Calculated properties

When cubic potassium chlorostannate (space group No. 225) ((001) in-plane biaxial strain of +2.25%, no out-of-plane cell relaxation) is calculated with PBE, the lowest optical-branch frequency at the BZ center (negative for an imaginary mode) is -42.88 cm-1.
We ran PET-MAD-S 1.6 (machine-learned potential) on orthorhombic Ga4Ag3 (space group No. 38) and found that its lowest optical-branch frequency at the BZ center (negative for an imaginary mode) is -32.84 cm-1.
We ran PBEsol on rhombohedral AlScN2 (space group No. 166) (+3% [11-20] uniaxial strain, lateral dimensions fixed) and found that its lowest optical-branch frequency at the BZ center (negative for an imaginary mode) is 195.9 cm-1.
We ran PBEsol on cubic BiZnPd2 (space group No. 225) (at the lattice parameters of Pd2AgBi) and found that its lowest optical-branch frequency at the BZ center (negative for an imaginary mode) is 84.67 cm-1.
We ran PBEsol on rhombohedral HgCdSeTe (space group No. 160) and found that its lowest optical-branch frequency at the BZ center (negative for an imaginary mode) is 24.78 cm-1.
We ran Stillinger-Weber (force field) on trigonal Zn3SSeTe (space group No. 156) and found that its lowest optical-branch frequency at the BZ center (negative for an imaginary mode) is 65.07 cm-1.
When cubic Al2PdAg (space group No. 225) is calculated with PET-OMAD-S (machine-learned potential), the lowest optical-branch frequency at the BZ center (negative for an imaginary mode) is 91.77 cm-1.
When monoclinic MoW6Ta (space group No. 10) is calculated with PET-OMAD-S (machine-learned potential), the lowest optical-branch frequency at the BZ center (negative for an imaginary mode) is 79.02 cm-1.
When monoclinic disodium carbonate (+2.4% isotropic strain within the (001) plane) is calculated with PBE (remark: doubtful), the lowest optical-branch frequency at the BZ center (negative for an imaginary mode) is -78.12 cm-1.
We ran r2SCAN on rhombohedral rubidium hexafluoroarsenate(V) (space group No. 148) (remark: doubtful: two programs disagree under PBEsol) and found that its lowest optical-branch frequency at the BZ center (negative for an imaginary mode) is 66.45 cm-1.
When tetragonal MoSiC2 (space group No. 115) is calculated with MACE-MPA-0 (machine-learned potential), the lowest optical-branch frequency at the BZ center (negative for an imaginary mode) is 206.1 cm-1.
We ran r2SCAN+rVV10 on hexagonal boron nitride (space group No. 187) (-1% isotropic strain within the (0001) plane) and found that its lowest optical-branch frequency at the BZ center (negative for an imaginary mode) is 54.02 cm-1.
When rhombohedral ZnMgSe2 (space group No. 160) is calculated with LDA, the lowest optical-branch frequency at the BZ center (negative for an imaginary mode) is 47.31 cm-1.
We ran PBEsol on trigonal HgZn2S2Se (space group No. 156) and found that its lowest optical-branch frequency at the BZ center (negative for an imaginary mode) is 15.55 cm-1.
We ran SevenNet-0 (machine-learned potential) on Zr2NSe (space group P4/mmm) and found that its lowest optical-branch frequency at the BZ center (negative for an imaginary mode) is -219.7 cm-1.
We ran PET-OMAD-S (machine-learned potential) on trigonal Zn3Be3SSe5 (space group No. 156) and found that its lowest optical-branch frequency at the BZ center (negative for an imaginary mode) is 38.47 cm-1.
When monoclinic In2AgNi (space group No. 10) is calculated with MACE-MPA-0 (machine-learned potential), the lowest optical-branch frequency at the BZ center (negative for an imaginary mode) is 38.21 cm-1.
When monoclinic Pd4GeSi3 (space group No. 6) is calculated with SevenNet-0 (machine-learned potential) (remark: doubtful: it relaxed to a cell whose proportions differ from the given one's by over 8%), the lowest optical-branch frequency at the BZ center (negative for an imaginary mode) is 64.79 cm-1.
We ran SevenNet-l3i5 (machine-learned potential) on orthorhombic SnGeSi2O8 (space group No. 44) and found that its lowest optical-branch frequency at the BZ center (negative for an imaginary mode) is -132.3 cm-1.
When PtPdSi (space group P-62m) (-1.5% biaxial strain in the (0001) plane) is calculated with SevenNet-l3i5 (machine-learned potential), the lowest optical-branch frequency at the BZ center (negative for an imaginary mode) is 38.33 cm-1.
When cubic AlMoTaTi (space group No. 216) is calculated with PBE, the lowest optical-branch frequency at the BZ center (negative for an imaginary mode) is 156.8 cm-1.
When antifluorite dilithium oxide is calculated with PBEsol, the lowest optical-branch frequency at the BZ center (negative for an imaginary mode) is 450.6 cm-1, the average electronic part of the relative permittivity is 2.956, the n_∞ (orientational average) is 1.719 and the linear birefringence (e-ray index minus o-ray index) is 0.000. Measurements on it find an electronic permittivity of 2.68 (infrared reflectivity) and a refractive index of 1.644 (antifluorite (C1), at 589 nm).
When 2H-elemental silicon (+3.6% isotropic strain within the (0001) plane) is calculated with r2SCAN, the lowest optical-branch frequency at the BZ center (negative for an imaginary mode) is 109.3 cm-1.
We ran MACE-MPA-0 (machine-learned potential) on tetragonal GeSb2Se4 (space group No. 119) and found that its lowest optical-branch frequency at the BZ center (negative for an imaginary mode) is -105.0 cm-1.